DFT results

monoclinic zirconium dioxide; PBEsol; formation energy -3.5 eV/atom; vs lab value: formation enthalpy -1101 kJ/mol, or -3.803 eV/atom (baddeleyite, 298.15 K)
ytterbium oxychloride (YbOCl) (#198); r2SCAN+rVV10; formation energy -3.0 eV/atom; vs lab value: YbOCl (R-3m): formation enthalpy -962.1 kJ/mol (powder, average of published experimental values)
RaBaPo2 (#164); r²SCAN; formation energy -1.8 eV/atom
NpZrCN (#129); r²SCAN; formation energy -1.3 eV/atom
ZrMn4P2 (#136); r²SCAN; formation energy -0.7 eV/atom
Rb2Fe3U2O10 (#1); r2SCAN+U; formation energy -2.4 eV/atom
FeSi2S5 (#20); r²SCAN; formation energy -0.7 eV/atom
BaMg4Ge3 (#123); r²SCAN; formation energy -0.5 eV/atom
NaGaTe2 (#140); r2SCAN+rVV10; formation energy -0.7 eV/atom
YMnCu (#74); r²SCAN; formation energy -0.1 eV/atom
quadruple perovskite NdCu3Fe4O12; r2SCAN+U; formation energy -1.6 eV/atom
LiNiCl3 (#161); r²SCAN; formation energy -1.4 eV/atom
LiLaSnP2 (#11); r²SCAN; formation energy -0.8 eV/atom
Ag5Pb2O6 (#12); r²SCAN; formation energy -0.5 eV/atom
LiMnP (#74); r2SCAN+rVV10; formation energy -0.7 eV/atom
NiFeS4 (#14); HSE06; formation energy -0.5 eV/atom
BaGe2S5 (#157); r2SCAN+rVV10; formation energy -1.0 eV/atom
CdPt3O6 (#65); r²SCAN; formation energy -0.8 eV/atom
V3Fe2Si3N (P63/mcm); PBEsol; formation energy -0.8 eV/atom
U2Pt2AuSi (#63); PBE; formation energy -0.5 eV/atom
Ag3Co4O8 (#166); r²SCAN; formation energy -1.0 eV/atom
NbW9 (#123); r²SCAN; formation energy 0.0 eV/atom
Rb3La2Ir2O12 (P-4m2); r²SCAN; formation energy -1.7 eV/atom
CsTlTa2S6 (#8); r²SCAN; formation energy -1.1 eV/atom
Li2BaGe2 (I4/mmm); r²SCAN; formation energy -0.5 eV/atom
WC (P63/mmc), no spin; r²SCAN; formation energy 0.1 eV/atom; vs lab value: WC (hexagonal, P-6m2): formation enthalpy -41 kJ/mol, or -0.212 eV/atom
SnNb3S6 (#162); r²SCAN; formation energy -1.1 eV/atom
CsRhP (#129), ISPIN = 1; r2SCAN+rVV10; formation energy -0.7 eV/atom
Cs2PtTe3 (C2/m); optB86b-vdW; formation energy -0.6 eV/atom
Cs3HS2O8 (C2/m); r²SCAN; formation energy -1.9 eV/atom
CdTl3 (#221); r²SCAN; formation energy 0.1 eV/atom
K4SrU3O12 (#229); PBE; formation energy -2.8 eV/atom